DFT results

At the HSE06+D3 level, AuHS [Aem2, orthorhombic] shows an atomic volume of 18.6 Å³/atom.
According to DFT-r2SCAN, Sr2CaAg6 [P6/mmm] has an atomic volume of 25.7 Å³/atom.
According to MACE-MPA-0 (machine-learned potential), Hf5O6Zr [P-6, hexagonal] has an atomic volume of 12.8 Å³/atom.
At the DFT-PBEsol level, TaWC2 [P-6m2] shows an atomic volume of 10.8 Å³/atom.
According to rVV10, P2STe2 [C2/m, monoclinic] has an atomic volume of 24.4 Å³/atom.
At the EAM (force field) level, Al9Co4Ni2 [R3, rhombohedral] shows an atomic volume of 15.6 Å³/atom.
At the SevenNet-l3i5 (machine-learned potential) level, ZnInPO [Pmc21] shows an atomic volume of 18.2 Å³/atom.
According to EAM (force field), NiPt2Zr5 [P-4m2, tetragonal] has an atomic volume of 19.9 Å³/atom.
According to DFT-PBEsol, CePt [Cmcm] has an atomic volume of 22.4 Å³/atom. When it is measured, the volume is 23.78 Å³/atom (diffraction).
According to HSEsol, SSeZn2 [Pmn21, orthorhombic] has an atomic volume of 20.7 Å³/atom.
According to DFT-PBEsol, Ba3Sr [C2/m, monoclinic] (remark: doubtful: it relaxed to a cell whose proportions differ from the given one's by over 8%) has an atomic volume of 57.3 Å³/atom.
At the PET-MAD-S 1.6 (machine-learned potential) level, Pb3SnTe3S [Cm] shows an atomic volume of 32.9 Å³/atom.
At the SevenNet-l3i5 (machine-learned potential) level, Ir3SSeTe4 [Cm, monoclinic] shows an atomic volume of 22.7 Å³/atom.
According to SevenNet-0 (machine-learned potential), RhV2W [P4/mmm, tetragonal] has an atomic volume of 14.3 Å³/atom.
According to DFT-r2SCAN, Ge3O18Pb2Si5 [Pm, monoclinic] has an atomic volume of 12.6 Å³/atom.
At the DFT-PBEsol level, AuGa3Sc4 [P4/mmm, tetragonal] shows an atomic volume of 18.4 Å³/atom.
According to PET-OMat-S (machine-learned potential), AlCaPt2Si [P4/nmm, tetragonal] has an atomic volume of 18.2 Å³/atom.
At the DFT-r2SCAN level, MgHfPtZn [F-43m] shows an atomic volume of 16.9 Å³/atom.
At the DFT-r2SCAN level, W2Si3Ge [Amm2] shows an atomic volume of 14.1 Å³/atom.
According to DFT-PBEsol, AgAsO2 [C2, monoclinic] has an atomic volume of 16.2 Å³/atom.
At the CAM-B3LYP level, Ag3Al2GaS6 [P31m, trigonal] shows an atomic volume of 18.9 Å³/atom.
At the DFT-PBEsol level, TiSi3O8 [P3m1] shows an atomic volume of 18.7 Å³/atom.
According to DFT-PBEsol, Cs4BeP2 [R-3m] has an atomic volume of 38.7 Å³/atom.
According to DFT-PBEsol, CuNi5 [P4/mmm, tetragonal] has an atomic volume of 10.5 Å³/atom.
According to DFT-r2SCAN, RuTa5W4 [P4/mmm, tetragonal] has an atomic volume of 16.6 Å³/atom.
At the rigid-ion Morse (force field) level, O4SiTi [P-421m, tetragonal] shows an atomic volume of 9.4 Å³/atom.
According to r²SCAN+rVV10, CaLa2Ni2 [Cmmm, orthorhombic] has an atomic volume of 26.2 Å³/atom.
According to PET-OMat-S (machine-learned potential), GaPt3 [I4/mcm, tetragonal] has an atomic volume of 15.4 Å³/atom. Experimentally, GaPt3 (P4/mbm) has a volume of 14.76 Å³/atom (diffraction).
According to r²SCAN+rVV10, Al4Co3 [R-3m, rhombohedral] has an atomic volume of 12.6 Å³/atom.
According to DFT-PBEsol, Ba2BiNSr [P4/mmm, tetragonal] has an atomic volume of 31.2 Å³/atom.
At the EAM (force field) level, Al2Cu [P21/m] shows an atomic volume of 13.7 Å³/atom. In experiments on Al2Cu (I4/mcm), the volume is 14.96 Å³/atom (diffraction).
According to MACE-MPA-0 (machine-learned potential), Fe4NbP4Zr3 [Pm, monoclinic] has an atomic volume of 13.6 Å³/atom.